compound	space group	system	method	remark	volume [Å³/atom]	experiment
InAlSbAs	Pmm2	-	PET-MAD-S 1.6 (machine-learned potential)	-	28.7	-
Nb3MoCo8	P-4m2	at 3 GPa	PBE	-	12.4	-
SnZnSe2	P-6m2	-	rVV10	-	31.2	-
HfGeSi2O8	P1	-	MACE-MPA-0 (machine-learned potential)	-	10.2	-
CuGaCd	Pmmm	-2.25% biaxial strain in the (001) plane	PBEsol	-	17.0	-
Na2FeCdAs2	P-4m2	magnetic moments reversed on every other (001) plane	PBEsol	-	20.7	-
sinoite (Si2N2O)	-	-	PET-OMat-S (machine-learned potential)	-	12.2	volume 11.82 Å³/atom (diffraction)
Co4HfZrSi4	P4/mmm	-	PBEsol	-	13.1	-
Cd2STe	R3m	-	LDA	-	28.8	-
periclase (MgO)	-	(001)-plane biaxial strain: -1.2%	rigid-ion Morse (force field)	-	9.4	unstrained MgO (Fm-3m): volume 9.35 Å³/atom (300 K, diffraction)
open-framework Si (Si24)	-	(100)-plane biaxial strain: +3%	PBE	-	23.0	unstrained Si (Fd-3m): volume 20.02 Å³/atom (diffraction)
wurtzite AlSb	P63mc	-	PBE	-	30.2	AlSb (F-43m): volume 28.86 Å³/atom (diffraction)
NbN	I41md	-2.25% biaxial strain in the (001) plane	r²SCAN	-	10.5	unstrained NbN (Fm-3m): volume 10.57 Å³/atom (diffraction)
cubic perovskite PbSnO3	Pm-3m	-	PW91	-	13.9	PbSnO3 (Fd-3m): volume 15.39 Å³/atom (diffraction)
Zn2SSe	P3m1	(0001)-plane biaxial strain: +3%	revPBE+D3	-	21.6	-
NaReS4	I41/amd	-	PBE	-	29.2	-
In2GaAlO6	Cm	-1% biaxial strain in the (001) plane	MACE-MPA-0+D3(BJ) (machine-learned potential)	-	11.6	-
NbW3Se8	Imm2	at 4 gigapascals	GFN1-xTB (tight binding)	-	17.4	-
CeO2	I41/amd	-	MACE-MPA-0 (machine-learned potential)	-	18.3	CeO2 (Fm-3m): volume 13.20 Å³/atom (diffraction)
Ruddlesden-Popper Sr3Mo2O7	-	(001)-plane biaxial strain: -2%	PET-OMAD-S (machine-learned potential)	-	12.9	-
BaSrTi2O6	Pmm2	(100)-plane biaxial strain: +0.5%	rigid-ion Morse (force field)	doubtful	12.5	-
Cd4Sn3Pb	I-42m	-	PBEsol	-	25.7	-
ZrHfS4	P-4m2	-	PBEsol	-	19.9	-
NaLiAu2Se2	P4mm	-	PBEsol	-	19.7	-